First-principles data

compound & symmetry & case & theory & result & expt. \\
\hline
trigonal YAcCl6 & P-3 & - & r2SCAN+rVV10 & D_calc 4.24 g/cc; energy relative to the most stable decomposition products 16 meV per atom; cohesive energy of the solid 4.82 eV atom⁻¹ & - \\
orthorhombic LuOCl (lutetium oxychloride) & Pmmn & - & optB86b-vdW & D_calc 6.02 g/cc; energy relative to the most stable decomposition products 66 meV per atom & - \\
triclinic CsAlGe3O8 & P-1 & - & DFT-r2SCAN & heat of formation -2.14 eV atom⁻¹ & - \\
calcite-type indium borate & - & - & r2SCANh & theoretical band gap 4.57 eV & band gap 5.4 eV (powder) \\
monoclinic Na5Pd6Pb3 & Cm & - & DFT-r2SCAN & cell volume per atom 21.3 Å^3/atom & - \\
tetragonal GdCo2Ni2B4 & P4_2mc & - & DFT-r2SCAN & cell volume per atom 9.8 Å^3/atom & - \\
rhombohedral AgCoBr3 & R3c & - & r2SCAN+U+rVV10 & theoretical band gap 2.05 eV & - \\
rhombohedral Hf2Nb3Co5 & R-3m & - & DFT-r2SCAN & bulk modulus 178 GPa & - \\
monoclinic Ba3Lu2Hf3O12 & P2_1/m & without spin polarization & DFT-HSE06 & theoretical band gap 5.15 eV & - \\
RbNa2Bi & Fm-3m & - & DFT-r2SCAN & cell volume per atom 32.1 Å^3/atom & - \\
orthorhombic K2CuNbSe4 & Fddd & - & r2SCANh & theoretical band gap 2.51 eV & - \\
hexagonal GdCo2Cu3 & P6/mmm & - & DFT-r2SCAN & cell volume per atom 14.2 Å^3/atom & - \\
orthorhombic NaAgBi2S4 & Cmc2_1 & - & r2SCAN+D3 & cell volume per atom 24.4 Å^3/atom & - \\
Rb2Pt3S4 & Fddd & - & DFT-HSE06 & theoretical band gap 2.63 eV & - \\
tetragonal Li2MgCdBi2 & P-4m2 & - & r2SCAN+rVV10 & net magnetic moment μ 0.00 μB/atom & - \\
monoclinic MgMnPN3 & Cc & - & r2SCAN+rVV10 & D_calc 3.87 g/cc; cohesive energy of the solid 4.81 eV atom⁻¹ & - \\
triclinic FeCr3S6 & P-1 & - & DFT-r2SCAN & theoretical direct gap Eg^dir 0.56 eV & - \\
hexagonal Ti2Al3C4 & P6_3/mmc & - & DFT-r2SCAN & heat of formation -0.52 eV atom⁻¹ & - \\
SrPt2Sb2 & P4/nmm & - & r2SCAN+rVV10 & D_calc 10.38 g/cc; energy relative to the most stable decomposition products -11 meV per atom; cohesive energy of the solid 4.79 eV atom⁻¹; N(EF) 0.50 per eV per atom & - \\
monoclinic Ti2ClF5 & Cm & - & r2SCAN+U & D_calc 2.74 g/cc; energy relative to the most stable decomposition products 32 meV per atom & - \\
tetragonal CuSbCl4 & I4_1/a & - & DFT-r2SCAN & cell volume per atom 22.6 Å^3/atom & - \\
triclinic TlAsS2 & P1 & without spin polarization & r2SCAN+rVV10 & bulk modulus 22 GPa & - \\
NpZrB4 & P6/mmm & - & DFT-r2SCAN & maximum magnetic moment on an individual atom 2.77 Bohr magnetons; μ_0M_s 0.00 T; Fermi-level spin polarization magnitude 0.0 %; min(E_non-FM) − EFM -10 meV per magnetic atom & - \\
cubic EuAu & Pm-3m & - & DFT-PBE & heat of formation -0.81 eV atom⁻¹ & - \\